Simulation summary

Co6Sn2B in Fm-3m, #225 by r2SCAN, quasi-harmonic to first order → mean linear thermal expansion coefficient at room temperature from r2SCAN 16.1 ppm/K, average linear thermal expansion coefficient from 300 to 1000 K calculated with r2SCAN 17.6 ppm/K, r2SCAN Grüneisen parameter γ at room temperature 2.49, (∂P/∂T)_V at room temperature (r2SCAN) 7.86 MPa/K
rock-salt PbTe in Fm-3m by r2SCAN, quasi-harmonic to first order → mean linear thermal expansion coefficient at room temperature from r2SCAN 25.0 ppm/K, r2SCAN Grüneisen parameter γ at room temperature 2.67, (∂P/∂T)_V at room temperature (r2SCAN) 3.13 MPa/K; vs experiment: linear thermal expansion coefficient = 19.8 10⁻⁶/K (298 K), Grüneisen parameter = 2 (approximate value)
Ca2LaRuO6 in Pc by r2SCAN+rVV10, quasi-harmonic to first order → mean linear thermal expansion coefficient at room temperature from r2SCAN 8.1 ppm/K, average linear thermal expansion coefficient from 300 to 1000 K calculated with r2SCAN 9.4 ppm/K, r2SCAN Grüneisen parameter γ at room temperature 1.37, (∂P/∂T)_V at room temperature (r2SCAN) 3.46 MPa/K
Eu2IrGa3 in P63/mmc, #194 by r2SCAN, quasi-harmonic to first order → mean linear thermal expansion coefficient at room temperature from r2SCAN 14.9 ppm/K, average linear thermal expansion coefficient from 300 to 1000 K calculated with r2SCAN 15.2 ppm/K, r2SCAN Grüneisen parameter γ at room temperature 1.64, (∂P/∂T)_V at room temperature (r2SCAN) 3.39 MPa/K
WFe2 in P63/mmc, #194 by r2SCAN, quasi-harmonic to first order → mean linear thermal expansion coefficient at room temperature from r2SCAN 5.4 ppm/K, average linear thermal expansion coefficient from 300 to 1000 K calculated with r2SCAN 5.6 ppm/K, r2SCAN Grüneisen parameter γ at room temperature 1.20, (∂P/∂T)_V at room temperature (r2SCAN) 3.59 MPa/K
SrBiO3 in P21/c, #14 by r2SCAN, quasi-harmonic to first order → mean linear thermal expansion coefficient at room temperature from r2SCAN 11.0 ppm/K, average linear thermal expansion coefficient from 300 to 1000 K calculated with r2SCAN 12.1 ppm/K, r2SCAN Grüneisen parameter γ at room temperature 1.70, (∂P/∂T)_V at room temperature (r2SCAN) 3.93 MPa/K
Ba3(AsO4)2 in R-3m by r2SCAN, quasi-harmonic to first order → mean linear thermal expansion coefficient at room temperature from r2SCAN 15.3 ppm/K, average linear thermal expansion coefficient from 300 to 1000 K calculated with r2SCAN 16.3 ppm/K, r2SCAN Grüneisen parameter γ at room temperature 1.68, (∂P/∂T)_V at room temperature (r2SCAN) 3.44 MPa/K
B1 ScSb by r2SCAN, quasi-harmonic to first order → mean linear thermal expansion coefficient at room temperature from r2SCAN 10.8 ppm/K, average linear thermal expansion coefficient from 300 to 1000 K calculated with r2SCAN 11.3 ppm/K, r2SCAN Grüneisen parameter γ at room temperature 1.45, (∂P/∂T)_V at room temperature (r2SCAN) 2.25 MPa/K
MgVO3 in Cmcm by r2SCAN, quasi-harmonic to first order → mean linear thermal expansion coefficient at room temperature from r2SCAN 1.5 ppm/K, average linear thermal expansion coefficient from 300 to 1000 K calculated with r2SCAN 3.2 ppm/K, r2SCAN Grüneisen parameter γ at room temperature 0.24, (∂P/∂T)_V at room temperature (r2SCAN) 0.51 MPa/K, α_a (300 K, r2SCAN) 4.5 ppm/K, r2SCAN lattice thermal expansion coefficient (1/b)(db/dT) at room temperature -3.3 ppm/K
antiperovskite Eu3SnO by r2SCAN, quasi-harmonic to first order → mean linear thermal expansion coefficient at room temperature from r2SCAN 14.0 ppm/K, average linear thermal expansion coefficient from 300 to 1000 K calculated with r2SCAN 14.3 ppm/K, r2SCAN Grüneisen parameter γ at room temperature 1.45, (∂P/∂T)_V at room temperature (r2SCAN) 2.33 MPa/K
DyP in Fm-3m by r2SCAN, quasi-harmonic to first order → mean linear thermal expansion coefficient at room temperature from r2SCAN 8.9 ppm/K, average linear thermal expansion coefficient from 300 to 1000 K calculated with r2SCAN 9.3 ppm/K, r2SCAN Grüneisen parameter γ at room temperature 1.44, (∂P/∂T)_V at room temperature (r2SCAN) 2.42 MPa/K
CaPdBi in Pnma, #62 by r2SCAN, quasi-harmonic to first order → mean linear thermal expansion coefficient at room temperature from r2SCAN 16.9 ppm/K, average linear thermal expansion coefficient from 300 to 1000 K calculated with r2SCAN 17.4 ppm/K, r2SCAN Grüneisen parameter γ at room temperature 1.88, (∂P/∂T)_V at room temperature (r2SCAN) 3.15 MPa/K
KLiTe in P4/nmm by r2SCAN, quasi-harmonic to first order → mean linear thermal expansion coefficient at room temperature from r2SCAN 29.7 ppm/K, r2SCAN Grüneisen parameter γ at room temperature 1.40, (∂P/∂T)_V at room temperature (r2SCAN) 1.80 MPa/K
calcium ferrite-type CaAl2O4 in Pnma, #62 by r2SCAN, quasi-harmonic to first order → mean linear thermal expansion coefficient at room temperature from r2SCAN 8.1 ppm/K, average linear thermal expansion coefficient from 300 to 1000 K calculated with r2SCAN 10.1 ppm/K, r2SCAN Grüneisen parameter γ at room temperature 1.58, (∂P/∂T)_V at room temperature (r2SCAN) 4.82 MPa/K, α_a (300 K, r2SCAN) 10.1 ppm/K, r2SCAN lattice thermal expansion coefficient (1/b)(db/dT) at room temperature 6.8 ppm/K; vs experiment: CaAl2O4 (P21/c): linear thermal expansion coefficient = 6.5 10⁻⁶/K (273 to 1073 K)
ScAlO3 perovskite by r2SCAN, quasi-harmonic to first order → mean linear thermal expansion coefficient at room temperature from r2SCAN 7.2 ppm/K, average linear thermal expansion coefficient from 300 to 1000 K calculated with r2SCAN 9.1 ppm/K, r2SCAN Grüneisen parameter γ at room temperature 1.53, (∂P/∂T)_V at room temperature (r2SCAN) 4.74 MPa/K; vs experiment: linear thermal expansion coefficient = 9 10⁻⁶/K (283 to 1373 K, high-temperature X-ray powder diffraction)
Rb2NaGaF6 in Fm-3m by r2SCAN, quasi-harmonic to first order → mean linear thermal expansion coefficient at room temperature from r2SCAN 27.3 ppm/K, r2SCAN Grüneisen parameter γ at room temperature 1.53, (∂P/∂T)_V at room temperature (r2SCAN) 3.78 MPa/K